| formula | space group | system | method | remark | result | observed |
|---|---|---|---|---|---|---|
| LuAu2B2C | I4/mmm | on the lattice of LuNi2B2C | PBEsol | - | mean density of states in a window of roughly ±0.2 eV centred on E_F 0.233 states/eV per atom; Drude ħω_p (rms average over x, y and z) 5.819 eV; ab-plane unscreened plasma frequency 5.718 eV; bare c-axis plasma frequency ω_p,c 6.017 eV; direction-averaged ρλ 11.81 10⁻¹⁶ Ω m²; (ρλ)_ab 11.78 10⁻¹⁶ Ω m² | - |
| TiSSe | No. 156 | - | LDA | - | average volume per atom 18.6 Å³/atom | - |
| HfMoN2 | No. 164 | ordered, space group P-3m1, 8% unlike pairs | r2SCAN | - | mass density 11.46 g/cm3; avg. NN distance r_NN 2.221 Å; length of lattice vector a 2.987 Å; unit cell dimension c 17.02 Å | - |
| Cd3ZnS2Se2 | No. 6 | - | PBEsol | - | m_h* (harmonic average over directions) 0.210 m0 | - |
| ordered In0.75Ga0.25Se | No. 121 | (001) in-plane biaxial strain of +1% | CHGNet 0.3.0 (machine-learned potential) | without LO-TO splitting | top zone-centre optical mode 168 cm⁻¹ | - |
| RbBa4Sb3O | No. 140 | - | PBEsol | - | average volume per atom 36.2 Å³/atom | - |
| HfVO4 | No. 119 | - | SevenNet-l3i5 (machine-learned potential) | - | wavenumber of the lowest-lying optical phonon at the Brillouin zone centre (negative if imaginary) -198.8 cm⁻¹ | - |
| Co3Ni4Cu3 | P3m1 | +2% biaxial strain in the (0001) plane | PBEsol | - | mean density of states in a window of roughly ±0.2 eV centred on E_F 0.952 states/eV per atom; near-E_F spin polarization -55.99 %; max. atomic spin moment m_s 1.782 μ_B; E_strained − E_unstrained 10.89 meV atom⁻¹; average of the two in-plane principal stresses (tension taken as positive) 7.827 GPa | - |
| YInGa2Al2P6 | No. 8 | (010) in-plane biaxial strain of -0.8% | PBE | - | calculated energy gap 1.30 eV | - |
| GeHfO4 | No. 65 | - | rSCAN | doubtful: it includes the strain energy of another functional's geometry | formation energy per atom -2.82 eV atom⁻¹ | - |
| BaTiO3 | No. 38 | (100) in-plane biaxial strain of +2.4% | SevenNet-l3i5 (machine-learned potential) | without LO-TO splitting | top zone-centre optical mode 591 cm⁻¹ | unstrained BaTiO3 (Amm2): highest zone-centre phonon = 532 cm⁻¹ (Raman scattering) |
| Si2CGe | No. 8 | - | PBEsol | - | average volume per atom 14.9 Å³/atom | - |